According to DFT-PBE, a neutral vacant Ti site in cubic SrTiO₃ (40-atom cell) (remark: doubtful: the moment doesn't fit the electron count, so bands are partly filled on this k-mesh) has a calculated largest eigenvalue gap in the neighborhood of the Fermi level of 1.540 eV and a calculated energy separation between the highest filled and lowest empty states of 0.000 eV. As measured, undoped SrTiO3 (Pm-3m) has a band gap of 3.2 eV (powder, photoelectrochemical photocurrent spectrum).
According to non-SCC DFTB (tight binding), the (110) surface of orthorhombic tridymite (SiO2) (C2221) (4.4 Å film) has a surface energy γ of 0.71 J/m². Experiment gives SiO2 (amorphous) a mean surface energy of 0.259 J/m² (296 K, surface enthalpy, dried precipitated silica gel, heat of solution calorimetry).
At the HSE06@PBE level, a neutral vacant Ge site in C1 Ge2 O2 (#119) (25-atom cell) (remark: doubtful) shows a calculated largest eigenvalue gap in the neighborhood of the Fermi level of 1.378 eV.
At the MACE-MPA-0 (machine-learned potential) level, O-site P (site 2 of 5) in La₅YO₉ (lanthanum yttrium oxide) (#146) (1 in 18) shows a substitutional energy of 6.45 eV.
At the DFT-PBEsol level, the (001) face of Hf₂NbN₃ (hafnium niobium nitride) (#63) (4.5 Å film) shows an electronic DOS in a window of about ±0.2 eV centered on the Fermi energy of 0.473 states/eV per atom.
At the DFT-r2SCAN level, NbGe₂ (niobium germanide) (#180) shows a calculated bandgap of 0.00 eV. In experiments on it, the band gap is 0 eV (a metal, no gap).
According to PBE+D3, S-site P (next to 3 Ga) in InGaS₂ (indium gallium sulfide) (#187) (6.25% P) (remark: doubtful: the moment doesn't fit the electron count, so bands are partly filled on this k-mesh) has a net spin magnetisation per cell of 0.555 μB and a maximum site-projected spin moment of 0.083 μB.
At the DFT (LDA) level, NaLiTa₂O₆ (sodium lithium tantalum oxide) (#65) shows a calculated density of 7.151 g/cc, an average nearest-neighbor distance ⟨d_NN⟩ of 2.052 Å, a unit-cell parameter a of 7.586 Å, a b of 7.619 Å, a unit cell dimension c of 3.920 Å and an average distance d_avg from Na to the 8 nearest atoms of 2.547 Å.
At the MACE-MPA-0+D3(BJ) (machine-learned potential) level, Se-site S (next to 3 Mo) in MoWSe₄ (molybdenum tungsten selenide) (#187) (1 in 16) shows a substitutional energy of -0.38 eV.
At the DFT-r2SCAN level, the (010) surface of CoAgSn2 (Pmn21) (20.7 Å film) shows a work function φ of 4.62 eV.
According to DFT-r2SCAN, YSc₂InN₄ (yttrium scandium indium nitride) (#119) (under -0.75% of biaxial strain in the (001) plane) has a calculated largest eigenvalue gap in the neighborhood of the Fermi level of 1.145 eV and a calculated energy separation between the highest filled and lowest empty states of 1.145 eV.
At the DFT-PBE level, the (11-20) surface of AuCuSn2 (P-6m2) (8.6 Å film) shows an electronic DOS in a window of about ±0.2 eV centered on the Fermi energy of 0.385 states/eV per atom.
At the revPBE level, TiVSi₄ (titanium vanadium silicide) (#13) (remark: doubtful: it includes the strain energy of another functional's geometry) shows a formation energy from the elements of -0.48 eV/atom.
According to r²SCAN+D3(BJ), a sheet of Bi2S3 (R-3m) (2 layers) has an ionisation energy of 6.36 eV.
According to DFT-PBE, the (010) face of HfZrTiN₃ (hafnium zirconium titanium nitride) (#44) (9.0 Å film) has a surface energy γ of 1.39 J/m².
According to r²SCAN+rVV10, a nanosheet of Sb2 Te3 (#166) (3 layers) has a calculated lowest direct band-gap energy E_dir of 0.312 eV.
At the DFT-r2SCAN level, neutral interstitial O in N8 Si5 Sn1 (#166) (28-atom cell) shows a largest displacement of a host atom of 0.477 Å.
According to SevenNet-l3i5+D3(BJ) (machine-learned potential), Na₄Li₂CdBr₈ (sodium lithium cadmium bromide) (#139) has a formation energy from the elements of -1.62 eV/atom.
According to DFT-HSE06, the (110) face of α-CsCl (#221) (8.4 Å film) has an E_vac − E_CBM of 0.97 eV.
At the MACE-MPA-0+D3(BJ) (machine-learned potential) level, a neutral Se antisite on the Te site (site 2 of 3) in a sheet of Sb4 Se1 Te5 (20-atom cell, from the pure elements) shows a defect formation energy of -0.26 eV.
According to DFT-PBE, Al1 B1 In2 Sb4 (#6) has a mean atomic volume of 30.0 Å^3/atom.
According to DFT-PBE, CsInI₂ (cesium indium iodide) (#164) has a unit-cell parameter a of 5.175 Å, a unit cell dimension c of 8.939 Å, a calculated density of 4.016 g/cc, an average nearest-neighbor distance ⟨d_NN⟩ of 3.663 Å and an average distance d_avg from In to the 6 nearest atoms of 3.590 Å.
According to DFT-PBE, N-site C (next to 1 Si) in N2 Si1 Zn1 (#160) (1 in 14) has a unit-cell parameter a of 3.082 Å, a unit cell dimension c of 15.80 Å, an average nearest-neighbor distance at the doped site of 1.738 Å and a relative change in volume per atom of 0.460 %.
According to HSE06@PBE, chalcopyrite MgSiP2 (I-42d) has a calculated bandgap of 1.93 eV. In experiments on it, the band gap is 2.34 eV (chalcopyrite, UV-vis-NIR transmittance).
At the DFT-r2SCAN level, C1 Ge1 Si2 (#156) shows an electronic DOS in a window of about ±0.4 eV centered on the Fermi energy of 0.196 states/eV per atom.
At the SevenNet-0 (machine-learned potential) level, the (010) face of Fe1 Ge1 Si1 (#46) (11.4 Å film) shows a surface energy γ of 0.93 J/m².
At the DFT-PBEsol level, a thin (010)-oriented layer of HfWO₄ (hafnium tungsten oxide) (about 10 Å thick ({110} on the underlying tetragonal axes)) shows a unit-cell parameter a of 3.023 Å, a b of 6.766 Å, an average nearest-neighbor distance ⟨d_NN⟩ of 1.983 Å and a thickness between the outermost atoms of 9.477 Å.
At the DFT (LDA) level, Ca substituting for Ba in BaMnGe (P4/nmm) (12.5% Ca) shows a unit-cell parameter a of 3.943 Å, a unit cell dimension c of 9.611 Å, an average distance from the dopant site to its 4 nearest neighbors of 2.977 Å and a relative change in volume per atom of -3.910 %.
According to DFT-r2SCAN, a (110) film of AlSb (about 9 Å thick, with N for the outermost Sb) has an average nearest-neighbor distance ⟨d_NN⟩ of 2.153 Å, a thickness between the outermost atoms of 4.717 Å and a distance from a substituted site to the nearest host atom in the film of 1.834 Å.
According to DFT-PBEsol, YAuSn intermetallic (#186) has an electronic DOS in a window of about ±0.4 eV centered on the Fermi energy of 0.225 states/eV per atom.
At the DFT-PBE level, Ge1 Si1 Sn2 (#44) shows a unit-cell parameter a of 4.331 Å, a b of 14.19 Å, a unit cell dimension c of 7.490 Å, a calculated density of 4.878 g/cc, an average nearest-neighbor distance ⟨d_NN⟩ of 2.541 Å and a shortest distance between non-H atoms of 2.453 Å.
According to PW91, TaW₂ intermetallic (#69) (remark: doubtful: it includes the strain energy of another functional's geometry) has a formation energy from the elements of -0.07 eV/atom.